First-principles data

In experiments on ScN (Fm-3m), the bulk modulus is 221 GPa (powder, synchrotron XRD in a diamond anvil cell to 53.9 GPa). B1 scandium nitride was studied in PBEsol, where its bulk modulus B equals 214 GPa.

Within PBEsol, hübnerite (manganese tungstate) is found to have an average electron effective mass of 1.66 m0.

A freestanding sheet of SnSSe was studied in PBE, where its computed direct gap E_g,dir equals 1.104 eV.

RuAuAg₂ (Pmm2) was studied in PBEsol, where its heat of formation equals 0.35 eV/atom.

As measured, Au (Fm-3m) has a volume of 16.96 Å³/atom (diffraction). Au (Fm-3m) was studied in r²SCAN, where its atomic volume equals 17.8 Å³/atom.

TaSi2C3 (Imm2) (+3% biaxial strain in the (001) plane) was studied in r²SCAN, where its average DOS within approximately ±0.2 eV of the Fermi level equals 0.187 states/eV per atom.

Within PBE, SmYCo17 (R3m) is found to have a cell parameter a of 8.316 angstrom and a unit cell dimension c of 12.10 angstrom.

Within PBEsol, AgCuAu₂Sn₂ (Cmcm) is found to have an atomic volume of 18.8 Å³/atom.

Si₂Ge₂C (Cm) was studied in PET-OMAD-S (machine-learned potential), where its wavenumber of the lowest-lying optical phonon at the Brillouin zone centre (negative if imaginary) equals 77.95 1/cm.

α-titanium (+1.5% biaxial strain in (0001), no Poisson relaxation) was studied in PET-MAD-S 1.6 (machine-learned potential), where its wavenumber of the lowest-lying optical phonon at the Brillouin zone centre (negative if imaginary) equals 118.3 1/cm.

Within LDA, MnFeNi₆ (P4/mmm) is found to have a cell parameter a of 4.891 angstrom, a unit cell dimension c of 3.455 angstrom, a density of 9.300 g cm⁻³, a mean nearest-neighbour distance of 2.435 angstrom, a distance from nickel to the closest atom in its first coordination shell of 2.428 angstrom and a longest Ni–neighbour distance in the first coordination sphere of 2.464 angstrom.

Within PBEsol, Li₃Mg₃Ag₂ (Amm2) is found to have an average DOS within approximately ±0.2 eV of the Fermi level of 0.349 states/eV per atom.